DFT results

crystal, symmetry, theory, volume [Å³ per atom], lab value
dicobalt silicide, Pbcm, r²SCAN, 10.9, Co2Si (Pnma): volume 10.89 Å³/atom (diffraction)
HfGa₃, Pm-3m, r²SCAN, 16.8, HfGa3 (I4/mmm): volume 17.01 Å³/atom (diffraction)
Cd₄Be₃Si₃O₁₂Se, P-43n, r²SCAN, 13.4, -
Y₅AgSn₃, P6₃/mcm, r²SCAN, 26.9, -
Y₃Pd₂Ge₄, C2/m, r²SCAN, 20.6, -
Pt₃RhTe₈, R-3m, r2SCAN+rVV10, 27.0, -
Sc₄Rh₂PtSn, R-3m, r²SCAN, 18.3, -
C₁₄H₁₂N₂O, P-1, r2SCAN+rVV10, 9.6, -
SrMg₁₁, I4₁/amd, r²SCAN, 25.4, -
Na2(O2)Cl, C2/m, r²SCAN, 16.9, -
C₁₉H₁₉FeN, P2₁, r2SCAN+rVV10, 9.0, -
GdCu3Mn4O12, Im-3, r2SCAN+U, 9.6, -
AcAuGe, P63/mmc, r²SCAN, 25.9, -
Hf2FeRh, Fm-3m, r²SCAN, 16.6, -
Ni4GaGe3, Cm, r²SCAN, 13.2, -
Sc₃Rh₂Si₄, C2/m, r²SCAN, 16.4, -